{"formula": "Y2ScGaN4", "sg": "R-3m", "case": "-1.5% uniaxial strain along [1-100]", "xc": "DFT-r2SCAN", "volume [Å³/atom]": 12.5}
{"formula": "LaRhSn", "sg": "P-62m", "xc": "MS2", "calculated band gap [eV]": 0.00, "lab value": "band gap 0 eV (a metal, no gap)"}
{"formula": "α-trisilicon tetranitride", "sg": "P31c", "case": "+2% biaxial strain in the (0001) plane, other dimensions held", "xc": "HSE06@PBE", "calculated band gap [eV]": 5.76, "lab value": "unstrained Si3N4 (P31c): optical gap 5.6 eV (powder, diffuse reflectance edge)"}
{"formula": "diniobium pentoxide", "sg": "Pmmn", "xc": "r2SCAN+rVV10", "formation energy [eV/atom]": -2.90, "lab value": "Nb2O5 (phase not stated): formation enthalpy -463.2 kcal/mol (298 K)"}
{"formula": "La2CoSnO6", "sg": "Fm-3m", "case": "at 10 GPa", "xc": "WC", "density of states within about 0.2 eV of the Fermi level [states/eV per atom]": 0.155, "largest spin moment on one atom [μB]": 0.000}
{"formula": "Sr2RuO2S2", "sg": "Imm2", "xc": "DFT-PBEsol", "volume [Å³/atom]": 17.8}
{"formula": "titanium orthosilicate", "sg": "Cmmm", "case": "+2% uniaxial strain along [001], other dimensions held", "xc": "rigid-ion Morse (force field)", "energy relative to the unstrained cell [meV/atom]": 5.410, "uniaxial stress, positive in tension [GPa]": 8.973}
{"formula": "VWGe2Si2", "sg": "P4/mmm", "case": "-1% biaxial strain in the (001) plane", "xc": "optB88-vdW", "density of states within about 0.2 eV of the Fermi level [states/eV per atom]": 0.361, "energy relative to the unstrained cell [meV/atom]": 3.183, "mean in-plane stress, positive in tension [GPa]": -3.564}
{"formula": "hcp Rh", "sg": "P63/mmc", "xc": "DFT-PBE", "density of states within about 0.2 eV of the Fermi level [states/eV per atom]": 1.774}
{"formula": "SmCuSn", "sg": "P63mc", "xc": "MACE-MPA-0 (machine-learned potential)", "volume [Å³/atom]": 22.9}
{"formula": "TaC", "sg": "F-43m", "xc": "SCAN", "density of states within about 0.2 eV of the Fermi level [states/eV per atom]": 0.318, "mean Fermi velocity [10⁵ m/s]": 7.623}
{"formula": "CoHf2", "sg": "Fm-3m", "xc": "SevenNet-0 (machine-learned potential)", "bulk modulus [GPa]": 132}
{"formula": "IrCuAl2", "sg": "P4/mmm", "case": "-3% biaxial strain in the (100) plane", "xc": "DFT-PBE", "lattice constant c [Å]": 5.851, "density [g/cm³]": 9.562, "mean distance to the nearest neighbour [Å]": 2.595, "shortest distance from Ir to its first shell of neighbours [Å]": 2.605, "longest distance from Ir to its first shell of neighbours [Å]": 2.605, "strain normal to the (100) plane [%]": 5.546}
{"formula": "wurtzite zinc monoxide", "xc": "rigid-ion Morse (force field)", "remark": "without LO-TO splitting", "highest zone-center phonon frequency [cm-1]": 658, "lab value": "highest zone-centre phonon 552 cm⁻¹ (the silent B1 mode, at 10 K, by inelastic neutron scattering, on a single crystal)"}
{"formula": "cubic AlLaO3", "case": "+3% uniaxial strain along [110]", "xc": "r2SCAN+D3(BJ)-ATM+SOC", "mean electron effective mass [m_e]": 0.54}
{"formula": "InGa3Se4", "sg": "P3m1", "xc": "PBE+D3(BJ)", "remark": "without LO-TO splitting", "highest zone-center phonon frequency [cm-1]": 303}
{"formula": "NbMoN2", "sg": "P-6m2", "case": "at 2.5 GPa", "xc": "DFT-r2SCAN", "volume [Å³/atom]": 10.3}
{"formula": "RbZrFeAs2", "sg": "I-4m2", "case": "no spin", "xc": "DFT (LDA)", "density of states within about 0.4 eV of the Fermi level [states/eV per atom]": 0.929}
{"formula": "cadmium diiodide", "case": "sheet", "xc": "PBEsol+D3", "ionization energy [eV]": 6.05}
{"formula": "titanium(IV) oxide", "sg": "Pnma", "case": "-1.5% biaxial strain in the (001) plane", "xc": "DFT-PBE", "calculated smallest direct gap [eV]": 3.227, "lab value": "unstrained TiO2 (anatase, I41/amd): smallest direct gap 3.5 eV"}
{"formula": "SmCr4Cd8", "sg": "I4/mmm", "xc": "DFT-PBE", "formation energy [eV/atom]": 0.18}
{"formula": "niobium monophosphide", "sg": "P-6m2", "xc": "DFT-PBEsol", "lowest optical phonon at the zone centre (negative if imaginary) [cm⁻¹]": 343.6}
{"formula": "EuCO3", "sg": "R3m", "case": "at 3 GPa", "xc": "PET-OMat-S (machine-learned potential)", "volume [Å³/atom]": 12.6}
{"formula": "AuCuO2", "sg": "R-3m", "xc": "PET-OMat-S (machine-learned potential)", "volume [Å³/atom]": 14.6}
{"formula": "tetragonal rutile tin(IV) oxide", "xc": "DFT-PBEsol", "elastic constant C44 [GPa]": 89.09, "Poisson's ratio (Hill average)": 0.300, "longitudinal speed of sound in a polycrystal [km/s]": 6.711, "transverse speed of sound in a polycrystal [km/s]": 3.584, "elastic Debye temperature [K]": 517.6, "lab value": "C44 103.7 GPa (single crystal), Poisson's ratio 0.29 (298 K), longitudinal speed of sound 6.91 km/s (rutile, polycrystal), transverse speed of sound 3.75 km/s (rutile, polycrystal), Debye temperature 570 K"}
{"formula": "Rb2CoSe2O6", "sg": "C2/m", "xc": "DFT-r2SCAN", "largest spin moment on one atom [μB]": 2.710}
{"formula": "Cs2Sn2Br3I3", "sg": "Cmmm", "case": "-1.5% uniaxial strain along [100], other dimensions held", "xc": "DFT-r2SCAN", "energy relative to the unstrained cell [meV/atom]": 1.419, "uniaxial stress, positive in tension [GPa]": -0.711}
{"formula": "NaAs", "sg": "P212121", "case": "at 4 GPa", "xc": "PBE0@PBE", "remark": "doubtful: the cell may not be fully relaxed", "calculated band gap [eV]": 1.81}
{"formula": "In6Sn", "sg": "C2/m", "case": "-1.5% biaxial strain in the (001) plane", "xc": "DFT-PBEsol", "mean in-plane stress, positive in tension [GPa]": -1.466}
{"formula": "WSnS3Se", "sg": "P3m1", "xc": "DFT-PBEsol", "density of states within about 0.2 eV of the Fermi level [states/eV per atom]": 0.216}
{"formula": "Ti3GeO8", "sg": "P2/m", "xc": "DFT-PBE", "bulk modulus [GPa]": 206}
{"formula": "CSi3", "sg": "P-4m2", "xc": "Tersoff (force field)", "volume [Å³/atom]": 14.3}